Computed values

| compound | symmetry | system | theory | remark | result | lab value |
|---|---|---|---|---|---|---|
| Sc3InGa2N6 | P3m1 | - | HISS | - | calculated minimum vertical band gap 2.679 eV | - |
| BaAu3Si | R3m | - | PET-MAD-S 1.6 (machine-learned potential) | - | relative energy E_rel (reference: I4mm structure) -1.06 meV atom⁻¹ | - |
| ZrPbO4 | I-4m2 | - | rSCAN | - | volume per atom 15 Å³/atom | - |
| CdPbBi2 | I-42d | - | HSE | - | density of states N(E) averaged over approximately E_F ± 0.2 eV 0.105 states/eV per atom | - |
| CdZn4S3Te2 | R3m | at 1 GPa | Stillinger-Weber (force field) | - | lowest ω_opt(Γ) (< 0 if imaginary) 42.40 1/cm | - |
| Ba2CdWO6 | I4/m | - | PET-OMAD-S (machine-learned potential) | - | bulk elastic modulus 126 GPa | - |
| RbLi2YCl6 | R-3 | at 4 GPa | r²SCAN | - | calculated minimum vertical band gap 5.976 eV | - |
| Nb3Co4Cu | I4/mmm | - | MACE-MPA-0 (machine-learned potential) | - | elastic stiffness constant C44 97.83 GPa; Poisson's ratio from the Hill-averaged bulk and shear moduli 0.367; speed of sound (longitudinal, polycrystalline) 5.531 km s⁻¹; polycrystalline shear wave velocity 2.537 km s⁻¹; θ_D^el 357.5 K | - |
| Pt2GeSi | Pmn2_1 | - | GGA-PBEsol | - | λ_e-ph 0.405; 300 K electron mean free path 7.925 nm | - |
| AgCd2GaSe4 | I-42m | - | GGA-PBEsol | - | orientationally averaged effective hole mass (harmonic average) 0.121 m0; isotropic shear modulus μ (Hill approximation) 16.95 GPa; polycrystalline Young's modulus (Hill) 46.17 GPa; elastic stiffness constant C11 70.47 GPa; elastic stiffness constant C12 49.52 GPa | - |
| ZrSnPt6 | Fm-3m | - | GGA-PBEsol | - | density of states N(E) averaged over approximately E_F ± 0.4 eV 0.279 states/eV per atom; isotropic shear modulus μ (Hill approximation) 89.76 GPa; polycrystalline Young's modulus (Hill) 239.5 GPa; highest zone-center phonon frequency of the computed cell 183.2 1/cm; mixing enthalpy with respect to Pm-3m ZrPt3 and Pm-3m SnPt3 31.49 meV atom⁻¹; Poisson's ratio from the Hill-averaged bulk and shear moduli 0.334 | - |
| alpha′-Ag3In | Pm-3m | +5.4% shear strain between [110] and [001] | r²SCAN | - | density of states N(E) averaged over approximately E_F ± 0.2 eV 0.289 states/eV per atom; average Fermi velocity 12.57 10⁵ m/s; shearing stress 1.614 GPa | - |
| Rb3LuBr5Cl | P1 | - | r²SCAN+D4 | - | electron band mass 0.41 m0 | - |
| MnCo2Sn4 | R-3m | - | MACE-MPA-0 (machine-learned potential) | - | lowest ω_opt(Γ) (< 0 if imaginary) 59.14 1/cm | - |
| HfNbO4 | I-4m2 | at 4 GPa | GGA-PBEsol | - | density of states N(E) averaged over approximately E_F ± 0.2 eV 0.745 states/eV per atom; Drude plasma energy ħω_p averaged over directions 2.282 eV; Drude ħω_p (ab-plane component) 2.707 eV; intraband plasma frequency ω_p (E ∥ c) 0.984 eV; ρ_0λ averaged over transport directions 17.07 10⁻¹⁶ Ω m²; ρ_0λ within the basal plane 12.47 10⁻¹⁶ Ω m² | - |
| Mg2NiZn3 | R-3m | - | r²SCAN | without LO-TO splitting | ω_max(Γ) 300 1/cm | - |
| EuCu2Sn2 | C2/m | - | r²SCAN+SOC | - | density of states N(E) averaged over approximately E_F ± 0.2 eV 0.968 states/eV per atom; max. atomic spin moment m_s 6.444 Bohr magnetons; highest atom-resolved orbital moment m_L in absolute value 0.375 Bohr magnetons | - |
| AlScN2 | C2/m | -3% biaxial strain in the (100) plane | r²SCAN | - | strain energy per atom 33.98 meV atom⁻¹; avg. in-plane stress (+ = tension) -19.25 GPa | - |
| Ti3Ag | Pm-3n | - | PBEsol+DMFT | - | largest persistent d-electron local moment in the paramagnet 0.261 Bohr magnetons; maximum instantaneous local moment of a d shell 1.689 Bohr magnetons; quasiparticle mass enhancement 1/Z 1.271 | - |
| Au3Al | P-6m2 | - | GGA-PBEsol | - | volume per atom 17 Å³/atom | - |
| B2AsSb | R3m | +1.6% biaxial strain in the (0001) plane | GGA-PBEsol | - | calculated band-gap energy 0.7 eV | - |
| CaCdF4 | I4_1/amd | - | GGA-PBEsol | doubtful | orientationally averaged effective hole mass (harmonic average) 2.982 m0 | - |
| La2PTe | P4/mmm | - | GGA-PBEsol | - | ρ_0λ averaged over transport directions 20.67 10⁻¹⁶ Ω m²; ρ_0λ within the basal plane 20.33 10⁻¹⁶ Ω m²; ρλ along the c-axis 21.39 10⁻¹⁶ Ω m²; Poisson's ratio from the Hill-averaged bulk and shear moduli 0.272; speed of sound (longitudinal, polycrystalline) 4.468 km s⁻¹; polycrystalline shear wave velocity 2.502 km s⁻¹ | - |
| MnP-type platinum monogermanide | Pnma | - | TM | - | formation energy -0.5 eV atom⁻¹ | formation enthalpy = -90.79 kJ/mol, or -0.4705 eV/atom (direct synthesis calorimetry) |